According to PBE+D3(BJ), ordered W0.5Mo0.5SSe (Pm) has a heat of formation of -0.8 eV/atom.
At the PBE level, CaHfNi2C2 (P-4m2) shows a heat of formation of -0.3 eV/atom.
According to LDA, ordered SbScSe1.5Te1.5 (Pm) has a heat of formation of -0.7 eV/atom.
According to LAK, SnPbSTe (R3m) (remark: doubtful: it includes the strain energy of another functional's geometry) has a heat of formation of -0.4 eV/atom.
At the optB88-vdW level, W3TaSe6Te2 (P-6m2) shows a heat of formation of -0.4 eV/atom.
According to PBE+D4, Li2CdSiTe4 (I-4) has a heat of formation of -0.5 eV/atom.
According to rev-vdW-DF2, MgGeO2 (Amm2) has a heat of formation of -1.8 eV/atom.
At the PET-OMAD-S (machine-learned potential) level, Ga7P4As3 (Cm) shows a heat of formation of -0.4 eV/atom.
According to PBE+D3(BJ), Sb4Se3Te3 (P2/m) has a heat of formation of -0.2 eV/atom.
According to r2SCAN, Cd3Zn3S5Te (P3m1) has a heat of formation of -0.8 eV/atom.
At the PET-OMat-S (machine-learned potential) level, Nb3V2N5 (Amm2) shows a heat of formation of -1.1 eV/atom.
At the PBEsol+D3 level, In6P3As2Sb (P1) shows a heat of formation of -0.2 eV/atom.
According to PET-OMat-S (machine-learned potential), ordered Hf0.5Ti0.5N (P-3m1) has a heat of formation of -1.5 eV/atom.
At the PBE+U level, Ag4VAl3O8 (R-3m) shows a heat of formation of -2.0 eV/atom.
According to PBE, Ru4CSi3 (R3) has a heat of formation of -0.2 eV/atom.
According to PBE, ordered In0.25Ga0.25Al0.5Sb (Cm) has a heat of formation of -0.1 eV/atom.
At the PBEsol level, Ge2BiSbS5 (Cm) shows a heat of formation of -0.3 eV/atom.
According to PBE, FeRuNi2 (Fm-3m) (remark: not the ground state; doubtful) has a heat of formation of 0.3 eV/atom.
According to r2SCAN, Ge5C (I-4m2) has a heat of formation of 0.4 eV/atom.
At the PET-OMat-S (machine-learned potential) level, Fe2PtCo (Pmmm) shows a heat of formation of -0.1 eV/atom.
At the PBE level, CoPt3Si4 (Pm) shows a heat of formation of -0.6 eV/atom.
According to PBE, PdNi3Ge4 (Pm) has a heat of formation of -0.3 eV/atom.
According to PET-OMat-S (machine-learned potential), ZrTaTi2Si4 (Pmm2) has a heat of formation of -0.4 eV/atom.
At the PBE level, TiCu (P-6m2) shows a heat of formation of 0.1 eV/atom. As measured, TiCu (P4/nmm) has a formation enthalpy of -19.2 kJ/mol (powder, high-temperature calorimetry).
According to PBE, NbWO5 (Pmmm) (remark: doubtful: it includes the strain energy of another functional's geometry) has a heat of formation of -2.4 eV/atom.
According to PBE, ordered PtGe0.5Si0.5 (Pmc2_1) has a heat of formation of -0.6 eV/atom.
At the PBE+U level, Ca4Mn6MoO16 (Fmm2) shows a heat of formation of -2.4 eV/atom.
At the PET-MAD-S 1.6 (machine-learned potential) level, WS3 (P4/nmm) (remark: doubtful: it includes the strain energy of another functional's geometry) shows a heat of formation of -0.1 eV/atom.
According to PET-MAD-S 1.6 (machine-learned potential), SnGe2S3 (P-3m1) has a heat of formation of -0.2 eV/atom.
According to r2SCAN, CdSb2TiS6 (R3) (remark: doubtful: it includes the strain energy of another functional's geometry) has a heat of formation of -0.7 eV/atom.
According to r2SCAN+rVV10, CdZn2OTe2 (Cm) (remark: doubtful: it includes the strain energy of another functional's geometry) has a heat of formation of -0.7 eV/atom.
At the PBEsol level, Sc2In2BN5 (R3m) shows a heat of formation of -0.4 eV/atom.